ceria (CeO2) (Fm-3m): calculated and measured properties

Debye temperature: calculated: DFT (LDA) 488.1 K; r2SCAN+rVV10 473.4 K; DFT-PBEsol 470.6 K; vdW-DF-cx+U 476.5 K; DFT-HSE06 477.9 K; SevenNet-l3i5 (machine-learned potential) 430.7 K; DFT-PBE 429.5 K; DFT-r2SCAN 465.5 K; rVV10+U 457.4 K; rev-vdW-DF2 427.5 K; PET-OMat-S (machine-learned potential) 444.4 K; r2SCAN, from the elastic constants 458 K | experiment: 455 K (polycrystal, calorimetric, T^3 term of the heat capacity below 10 K)
Poisson's ratio: calculated: BLYP 0.322; BEEF-vdW 0.326; revTPSS 0.315; DFT (LDA) 0.314; MS2 0.32; SCAN 0.327; revPBE+D3 0.318; DFT-PBE 0.33; vdW-DF-cx+U 0.318; PBE0 0.325; DFT-PBEsol 0.317; DFT-r2SCAN 0.32; r2SCAN+D4 0.319; DFT-HSE06 0.324 | experiment: 0.311 (cubic); 0.3 (fluorite)
Highest zone-center phonon (calculated without LO-TO splitting): calculated: optB86b-vdW 430 cm⁻¹; DFT-PBEsol 435.1 cm⁻¹; PET-OMat, harmonic, on a structure that the potential relaxed and DFT didn't 417 cm⁻¹; PBE0 451 cm⁻¹; revPBE+D3 430 cm⁻¹; vdW-DF-cx 434 cm⁻¹; DFT (LDA) 445.6 cm⁻¹; PET-OMat-S+D3(BJ) (machine-learned potential) 428.6 cm⁻¹; r2SCAN0 462 cm⁻¹; PBEsol+D4 440.8 cm⁻¹; PET-OMat-S (machine-learned potential) 416 cm⁻¹; DFT-HSE06 451 cm⁻¹; r2SCAN+D3(BJ) 440.5 cm⁻¹; MACE-MPA-0 (machine-learned potential) 409.8 cm⁻¹ | experiment: 465 cm⁻¹ (fluorite); 462 cm⁻¹ (cubic fluorite, powder, Raman spectroscopy)